Calculations on monoclinic LiYI<sub>4</sub> (P2/m) with PET-OMat-S+D3(BJ) (machine-learned potential) yield a volume of 35.9 Å³/atom.
Calculations on orthorhombic CuCoSnS<sub>4</sub> (Imma) with GGA-PBEsol yield a theoretical minimum direct band gap of 0.515 eV.
With HSE06+D3, we obtain for monoclinic CH<sub>4</sub>N<sub>2</sub>S (P2<sub>1</sub>/c) (remark: doubtful: two programs disagree under rVV10) a lattice parameter a of 4.114 Å. Measurements on it find a = 4.237, b = 7.145, c = 13.009 Å (300 K, synchrotron X-ray powder diffraction, on the paper's own axes).
Calculations on La3Te4 (I-43d) (+1% uniaxial strain along [110]) with MACE-MPA-0 (machine-learned potential) yield an E(ε) − E(0) of 0.440 meV atom⁻¹ and a uniaxial stress σ (positive in tension) of 0.425 GPa.